Within HSE06, AuCsHgTe2 [Cmme] is found to have a theoretical energy band gap of 1.46 eV.

Fe2Ta3Zr2 [C2/m] was studied in SCAN+rVV10, where its electronic density of states near the Fermi level (within about 0.2 eV) equals 0.831 states/eV per atom.

Within r2SCAN+D3(BJ), C10H6S2 [P-1] (at 3 GPa) is found to have a lowest Γ-point phonon frequency excluding acoustic modes (imaginary reported as negative) of 54.80 cm^-1.

Within HSE06, CaBi2TiO6 [P-6m2] is found to have an atomic volume of 14.9 A^3/atom.

Ir5Ni [Cmmm] ((001) biaxial strain, ε = -1%) was studied in LDA, where its electronic density of states near the Fermi level (within about 0.2 eV) equals 1.300 states/eV per atom.

La4Sn3 [R-3] was studied in optB88-vdW, where its electronic density of states near the Fermi level (within about 0.4 eV) equals 0.850 states/eV per atom.

Within PBEsol+DMFT, Mo2ReSe4Te2 [P3m1] is found to have a largest local d moment surviving at long times in the paramagnet of 0.105 μB, an instantaneous d-shell moment (maximum over sites) of 1.774 μB and a quasiparticle mass renormalisation of 1.025.

As measured, MoO4Zn (P2/c) has a highest zone-centre phonon of 878 cm⁻¹ (powder, FT-Raman). Within rVV10, MoO4Zn [C2/c] (remark: without LO-TO splitting) is found to have a highest optical phonon frequency at Γ of 848 cm^-1.

ZnInGaSnN4 [Amm2] (Cm order with 50% unlike pairs) was studied in PET-OMat-S (machine-learned potential), where its isotropic shear modulus μ (Hill approximation) equals 67.70 GPa, its Young's modulus (Voigt–Reuss–Hill average) equals 173.0 GPa, its highest Γ-point phonon frequency of the simulation cell equals 605.3 cm^-1, its ΔE vs. Pm order equals 14.89 meV per atom, its VRH Poisson's ratio equals 0.278 and its longitudinal wave velocity of the polycrystalline aggregate equals 5.896 km s⁻¹.

Within LDA, Co4IrNiTi2 [P4/mmm] (same cell size and shape as Ti2Co4IrPt) is found to have an electronic density of states near the Fermi level (within about 0.2 eV) of 1.354 states/eV per atom, a spin polarisation in the vicinity of the Fermi level of -21.16 % and a largest local spin magnetic moment μ_spin of 0.315 μB.

Within SevenNet-0 (machine-learned potential), Al2C3W5 [R-3m] (under an applied pressure of 10 GPa) is found to have an atomic volume of 12.3 A^3/atom.

CsO2Rb [Aem2] (C2 site ordering, fraction of unlike pairs = 50%) was studied in SevenNet-l3i5 (machine-learned potential), where its ΔE vs. C2/c order equals 1.467 meV per atom.

GaLuSn2 [P4/nmm] was studied in PBEsol, where its atomic volume equals 22.2 A^3/atom.

Within r2SCAN+rVV10, MnPd3Ti4 [P4/mmm] is found to have an atomic volume of 14.7 A^3/atom.

Within LAK, AgY2 [P-62m] is found to have an electronic density of states near the Fermi level (within about 0.2 eV) of 0.637 states/eV per atom.

CuGa2Te4 [I-42m] (initial structure: I-42m) was studied in LDA, where its atomic volume equals 27.1 A^3/atom.

CoRh2Se2O2 [Imma] was studied in PBEsol+DMFT, where its theoretical energy band gap equals 0.00 eV.

Cu5Pt7 [P3m1] (on the lattice of Cu5Co7) was studied in PBEsol, where its average nearest-neighbor distance equals 2.390 Å and its mean bond length between the Pt site and its 12 nearest neighbours equals 2.521 Å.

Within PET-OMAD-S (machine-learned potential), Si8TiZr7 [Cm] (remark: without LO-TO splitting) is found to have a highest optical phonon frequency at Γ of 418 cm^-1.

ZrTa2Al4 [I4/mmm] was studied in SevenNet-0 (machine-learned potential), where its elastic stiffness constant C44 equals 10.33 GPa, its VRH Poisson's ratio equals 0.420, its longitudinal wave velocity of the polycrystalline aggregate equals 4.646 km s⁻¹, its isotropic aggregate VS equals 1.726 km s⁻¹ and its θD from elastic constants equals 222.4 K.

Pb7S5Se2 [R-3m] (under an applied pressure of 4 GPa) was studied in r2SCAN, where its lattice parameter a equals 4.178 Å, its c lattice constant equals 71.60 Å, its density ρ equals 8.139 g cm⁻³, its average nearest-neighbor distance equals 2.948 Å, its shortest S–X distance (X in the first shell) equals 2.930 Å and its d_max from S to its first coordination shell equals 2.934 Å.

C10H9ClN2O [P-1] was studied in r2SCAN+D3(BJ) (remark: doubtful: the cell isn't fully relaxed), where its theoretical energy band gap equals 3.24 eV.

Within LDA, CGe10Si [Cm] (under an applied pressure of 2 GPa) is found to have an electronic density of states near the Fermi level (within about 0.4 eV) of 0.092 states/eV per atom.

Within vdW-DF2, S3Se2Zn5 [R3m] (-2.25% uniaxial deformation along [0001]) is found to have a directional harmonic mean hole mass ⟨1/mh*⟩⁻¹ of 0.346 mₑ, an energy relative to the unstrained structure of 3.385 meV per atom and an applied uniaxial stress (σ > 0 for tension) of -2.033 GPa.